We ran DFT-r2SCAN on orthorhombic RhZnCa2O5 (Cmc2_1) and found that its Zn 3d orbital occupancy per atom is 9.9, its band center ε_3d − EF of occupied Zn states is -5.41 eV, its Rh 4d orbital occupancy per atom is 7.1, its band center ε_4d − EF of occupied Rh states is -3.33 eV, its O 2p orbital occupancy per atom is 5.2 and its band center ε_2p − EF of occupied O states is -3.21 eV.
We ran DFT-r2SCAN on ZrCu2Al5 (I4/mmm) and found that its absorption cross section per unit volume of a small sphere in water from 400 to 700 nm is 11 μm²/μm³ and its absorption cross section per unit volume of a small sphere in water from 700 to 1350 nm is 4.9 μm²/μm³.
We ran r2SCAN+rVV10 on triclinic OsAg2KCl8 (P-1) and found that its electron effective mass along a direction 6° from [110] is 3.7 m_0, its electron effective mass along a direction 6° from the reciprocal axis c* is 5.6 m_0 and its electron effective mass along a direction 12° from [1−10] is 19 m_0.
As measured, SnCu3 (Cmcm) has a volume of 14.29 Å³/atom (293 K, diffraction). When rhombohedral SnCu3 (R-3m) is calculated with DFT-r2SCAN, the volume per atom is 14.5 Å3/atom.